HSE06 hybrid DFT predicts that tetragonal Li1 Sc1 Se4 Zn2 (I-42m) has an E_form of -1.22 eV atom⁻¹.

r2SCAN meta-GGA predicts that tetragonal Ga1 Li2 S4 Sc1 (I-4) has a lowest q = 0 optical phonon frequency ν_opt (minus sign if imaginary) of 114.8 cm⁻¹, a one-third of the trace of the high-frequency dielectric tensor of 4.478, a directionally averaged long-wavelength refractive index of 2.116 and a Δn (ne − no) of 0.066.

PET-OMat-S (machine-learned potential) predicts that tetragonal Ba1 Ca2 Li1 Sr1 (P4/mmm) has a lowest q = 0 optical phonon frequency ν_opt (minus sign if imaginary) of 11.37 cm⁻¹.

optPBE-vdW gives monoclinic As2 In5 P2 Sb1 (Cm) ([100] axis strained uniaxially by +0.8%) a theoretical E_gap of 0.00 eV.

HSE03 predicts that RuPdNi2Ge2 (P4mm) has a cell volume per atom of 13.0 Å3/atom.

r2SCAN meta-GGA gives orthorhombic B2 Fe1 Re1 (Amm2) a cell volume per atom of 9.1 Å3/atom.

DFT (PBEsol) predicts that TiRh (Cmmm) has a DOS near EF (about ±0.4 eV) of 0.972 states/eV per atom, a direction-averaged Drude plasma frequency of 5.034 eV and a bulk resistivity × MFP, directional mean of 7.612 10⁻¹⁶ Ω m².

r2SCAN meta-GGA gives cubic Al4 Sc1 Ta1 (F-43m) a lowest q = 0 optical phonon frequency ν_opt (minus sign if imaginary) of 139.1 cm⁻¹.

r2SCAN+rVV10 predicts that BN (P-6m2) has a lowest q = 0 optical phonon frequency ν_opt (minus sign if imaginary) of 54.71 cm⁻¹.

r2SCAN+SOC predicts that hexagonal Al2 Ir1 Mg4 Pt1 (P-6m2) has a DOS near EF (about ±0.2 eV) of 0.420 states/eV per atom.

r2SCAN meta-GGA predicts that orthorhombic Al4 Cu1 Pt1 Ti2 (Amm2) has a ρ of 6.207 g/cc, an average nearest-neighbor distance ⟨dNN⟩ of 2.502 angstrom, a lattice constant a of 6.408 angstrom, a unit cell dimension b of 4.033 angstrom, a lattice parameter c of 9.571 angstrom and a mean Ti-site bond distance (CN = 13) of 2.959 angstrom.

PET-OMAD-S+D3(BJ) (machine-learned potential) predicts that SeOF2 (Pca21) (at 2 GPa) (remark: without LO-TO splitting) has an ω_max(Γ) of 885 cm⁻¹.

r2SCAN meta-GGA predicts that perovskite potassium magnesium fluoride (+1.12% shear, axes [001] and [110]) (remark: without LO-TO splitting) has an ω_max(Γ) of 486 cm⁻¹. In the lab, unstrained KMgF3 (Pm-3m) shows a highest zone-centre phonon of 456.7 cm⁻¹ (single crystal, infrared reflectivity at room temperature).

DFT (PBEsol) predicts that hexagonal Sc1 Ti2 Zn6 (P6/mmm) (remark: without LO-TO splitting) has an ω_max(Γ) of 261 cm⁻¹.

r2SCAN+D3(BJ) predicts that tetragonal Bi3 O2 S3 (I4/mmm) ([100] axis strained uniaxially by +1.5%) has a lattice parameter c of 42.30 angstrom, a ρ of 7.607 g/cc, an average nearest-neighbor distance ⟨dNN⟩ of 2.398 angstrom, a shortest O–X distance (X in the first shell) of 2.326 angstrom, a first-shell O bond distance (max.) of 2.352 angstrom and a strain averaged over the two transverse directions of -0.520 %. When unstrained Bi3 O2 S3 (I4/mmm) is measured, a = 3.967, c = 41.285 Å (diffraction).

GW (G0W0@HSE06) gives monoclinic Cd3 Hg1 S1 Te3 (Pm) a theoretical E_gap of 1.03 eV.